tetragonal Zr₅FeZn₄ intermetallic (P4/mmm); SevenNet-l3i5 (machine-learned potential) (remark: doubtful: it relaxed to a cell whose proportions differ from the given one's by over 8%); formation energy: -0.29 eV/atom
CaYLi2Sn2 (P-3m1); HSE12s; volume: 24.5 Å³/atom
tetragonal NaAlSe₂ (sodium aluminum selenide) (I4/mcm); optPBE-vdW; volume: 23.6 Å³/atom [experimental value: NaAlSe2 (C2/c): volume 24.88 Å³/atom (diffraction)]
tetragonal CaSc₂Pt₃ intermetallic (P4/mmm), uniaxial strain ∥ [001]: +3%, transverse dimensions constant; DFT-PBEsol; computed band gap: 0.00 eV
orthorhombic ordered Mg₀.₅Hg₀.₅Te (Aem2); hybrid DFT (HSE06); computed band gap: 1.45 eV
hexagonal Sr₄PdCuZn₂ intermetallic (P6̄); DFT (r2SCAN); density: 4.081 g/cm³; mean distance to the nearest neighbour: 2.879 Å; lattice constant a: 7.574 Å; lattice constant c: 16.00 Å
K2LaSbTe3S (Pm); rVV10; formation energy: -1.12 eV/atom
tetragonal Ba₂Sr₂Se₃Te (I4/mmm), at 8 GPa; hybrid DFT (HSE06) (remark: doubtful); hole mass (harmonic mean over directions): 0.370 m_e